Task: estimate the DFT-LDA result for monoclinic AlB$_{5}$N$_{6}$ (space group Cm, monoclinic) (+0.8% biaxial strain in the (001) plane).
Answer: mean electron effective mass 0.59 m_e

Q: What does optB88-vdW give for Ba3ZrTi2O9 (space group P4/mmm) (+4.5% shear strain between [110] and [001])?
A: The mean electron effective mass is 0.65 m_e.

Q: What does DFT (PBEsol) give for defect chalcopyrite Ga$_{2}$CdSe$_{4}$ (-2% biaxial strain in the (001) plane)?
A: The mean electron effective mass is 0.13 m_e.
Experiment gives unstrained Ga2CdSe4 (I-4) an electron mass of 0.14 m_e (single crystal, 13 K, analysis of measured exciton spectra).

Q: What does DFT (PBE) give for rhombohedral Zn$_{2}$Cd$_{5}$SSe$_{6}$ (space group R3m, rhombohedral) (+4.5% biaxial strain in the (10-10) plane, other dimensions held)?
A: The mean electron effective mass is 0.07 m_e.

Task: estimate the DFT (PBE) result for Zn5S3Te2 (space group R3m) (remark: doubtful: the gap is so narrow that the bands may be inverted).
Answer: mean electron effective mass 0.10 m_e

Task: estimate the DFT-LDA result for tetragonal Sn$_{5}$PbBa$_{4}$O$_{15}$ (space group P4/mmm, tetragonal) (+4.5% shear strain between [100] and [001]).
Answer: mean electron effective mass 0.21 m_e

Q: What does DFT (PBE) give for triclinic CHfSiO$_{6}$ (space group P1, triclinic) (+1% biaxial strain in the (100) plane)?
A: The mean electron effective mass is 1.89 m_e.

Q: What does r2SCAN meta-GGA give for Sr3SiSe (space group P3m1)?
A: The mean electron effective mass is 0.45 m_e.

Task: estimate the LDA+U result for tetragonal Ti$_{2}$SnPb$_{3}$O$_{9}$ (space group P4mm, tetragonal).
Answer: mean electron effective mass 0.81 m_e

Task: estimate the r2SCAN meta-GGA result for tetragonal PbCu$_{2}$GeS$_{4}$ (space group I$\bar{4}$, tetragonal).
Answer: mean electron effective mass 0.49 m_e

Q: What does r2SCAN meta-GGA give for Be2Zn3S4Se (space group R3m) (+2.4% uniaxial strain along [11-20])?
A: The mean electron effective mass is 0.44 m_e.

Task: estimate the DFT (PBE) result for orthorhombic ordered K$_{0.5}$Li$_{0.5}$TaO$_{3}$ (space group Cmmm, orthorhombic).
Answer: mean electron effective mass 0.41 m_e

Task: estimate the DFT (PBE) result for monoclinic ZrSiN$_{2}$O (space group Cm, monoclinic).
Answer: mean electron effective mass 1.27 m_e

Q: What does mBJ give for rhombohedral GaScMgO$_{4}$ (space group R3m, rhombohedral)?
A: The mean electron effective mass is 0.56 m_e.

Q: What does WC give for K3GaP2 (space group C2/c)?
A: The mean electron effective mass is 0.33 m_e.

Task: estimate the DFT (PBE) result for monoclinic ordered Y$_{3}$Sc$_{0.5}$Ga$_{0.5}$N$_{4}$ (space group C2/m, monoclinic).
Answer: mean electron effective mass 0.22 m_e

Q: What does DFT-LDA give for rhombohedral ScLiF$_{4}$ (space group R$\bar{3}$m, rhombohedral) (on the lattice of LiGaF4) (remark: doubtful)?
A: The mean electron effective mass is 6.78 m_e.

Task: estimate the DFT (PBEsol) result for monoclinic Ta$_{2}$BiLuSe$_{8}$ (space group Cm, monoclinic).
Answer: mean electron effective mass 0.35 m_e

Q: What does TPSS give for marcasite RuP$_{2}$ (+1% uniaxial strain along [100])?
A: The mean electron effective mass is 0.66 m_e.

Task: estimate the DFT (PBEsol) result for monoclinic Bi$_{2}$AuAgK$_{4}$ (space group C2/m, monoclinic) (-0.5% biaxial strain in the (100) plane).
Answer: mean electron effective mass 0.29 m_e

Task: estimate the rev-vdW-DF2 result for Tl2SiF6 (space group Fm-3m).
Answer: mean electron effective mass 0.54 m_e

Q: What does DFT (PBEsol) give for PbSrZr2O6 (space group Amm2) (remark: doubtful)?
A: The mean electron effective mass is 0.92 m_e.

Q: What does r2SCAN meta-GGA give for tetragonal ordered Hf$_{0.25}$Zr$_{0.5}$Ti$_{0.25}$O$_{2}$ (space group I$\bar{4}$2m, tetragonal) (-1.5% uniaxial strain along [100])?
A: The mean electron effective mass is 3.01 m_e.

Q: What does DFT (PBEsol) give for orthorhombic ordered CsSnCl$_{1.5}$Br$_{1.5}$ (space group Pmm2, orthorhombic) (+2.4% biaxial strain in the (001) plane)?
A: The mean electron effective mass is 0.18 m_e.

Task: estimate the DFT (PBE) result for tetragonal InSc$_{2}$YN$_{4}$ (space group P4/mmm, tetragonal).
Answer: mean electron effective mass 0.24 m_e

Q: What does DFT-LDA give for tetragonal Zn$_{3}$S$_{2}$Se (space group I$\bar{4}$m2, tetragonal) (-0.5% biaxial strain in the (001) plane)?
A: The mean electron effective mass is 0.14 m_e.

Q: What does r2SCAN meta-GGA give for trigonal Sn$_{2}$TiSiO$_{8}$ (space group P3m1, trigonal)?
A: The mean electron effective mass is 0.76 m_e.

Task: estimate the DFT-LDA result for orthorhombic ordered Zr$_{0.75}$Ti$_{0.25}$O$_{2}$ (space group Pmm2, orthorhombic) (remark: doubtful).
Answer: mean electron effective mass 2.58 m_e

Q: What does PBE+D3(BJ) give for low quartz (SiO$_{2}$) (-1.5% biaxial strain in the (0001) plane, other dimensions held)?
A: The mean electron effective mass is 0.49 m_e.
In the lab, SiO2 (amorphous) shows an electron mass of 0.5 m_e (film, tunnelling effective mass, thermally grown thin oxide, Fowler-Nordheim tunnelling).

Q: What does AM05 give for cubic ordered BaZr$_{0.5}$Ti$_{0.5}$O$_{3}$ (space group Fm$\bar{3}$m, cubic)?
A: The mean electron effective mass is 0.58 m_e.

Q: What does DFT-LDA give for rhombohedral ordered In$_{0.5}$Ga$_{1.5}$O$_{3}$ (space group R3, rhombohedral) (+3% biaxial strain in the (0001) plane, other dimensions held)?
A: The mean electron effective mass is 0.18 m_e.

Task: estimate the GLLB-SC result for tetragonal WCaBa$_{2}$O$_{6}$ (space group I4/m, tetragonal) (+2.4% biaxial strain in the (110) plane).
Answer: mean electron effective mass 1.31 m_e